First-principles data

[BEEF-vdW] Y2Sc2O (P4/mmm): cell volume per atom = 21.9 Å^3/atom
[DFT-PBEsol] O6Pb3Sn (R-3): cell volume per atom = 14.4 Å^3/atom
[DFT-PBEsol] MnPbSc (P63/mmc): cell volume per atom = 19.1 Å^3/atom
[DFT-HSE06] BrCuI5Na2Y (P1): cell volume per atom = 37.9 Å^3/atom
[DFT-HSE06] CdSeSn (P3m1): cell volume per atom = 25.9 Å^3/atom
[HSE06+D3(BJ)] ordered HgTeSe1.5S0.5 (Cm), -0.75% (001) biaxial strain: cell volume per atom = 25.1 Å^3/atom
[MACE-MPA-0+D3(BJ) (machine-learned potential)] BrOSr (C2/m): cell volume per atom = 24.6 Å^3/atom
[r2SCAN+D3(BJ)] BaCaTe3Zn (Cmcm): cell volume per atom = 32.8 Å^3/atom
[PET-OMat-S (machine-learned potential)] FeGa2Se4 (I-4): cell volume per atom = 25.0 Å^3/atom
[DFT (LDA)] Ca2O4Sn (Pbam), under 9 GPa pressure: cell volume per atom = 11.9 Å^3/atom [lab value: Ca2O4Sn (Pbam) at ambient pressure: volume 13.02 Å³/atom (diffraction)]
[PET-MAD-S 1.6 (machine-learned potential)] Ag2InGaS4 (I-4): cell volume per atom = 23.0 Å^3/atom
[DFT-PBEsol] Fe6IrRh2Au3 (C2/m): cell volume per atom = 13.5 Å^3/atom
[HSE12s] PtV5 (Cmmm): cell volume per atom = 13.2 Å^3/atom
[PET-OMAD-S (machine-learned potential)] As2Ga2InN (Imm2): cell volume per atom = 19.8 Å^3/atom
[PET-OMAD-S (machine-learned potential)] In2SSn (I-42d): cell volume per atom = 30.5 Å^3/atom
[r2SCAN+rVV10] Au2Ti (I4/mmm): cell volume per atom = 16.6 Å^3/atom [lab value: volume 16.74 Å³/atom (diffraction)]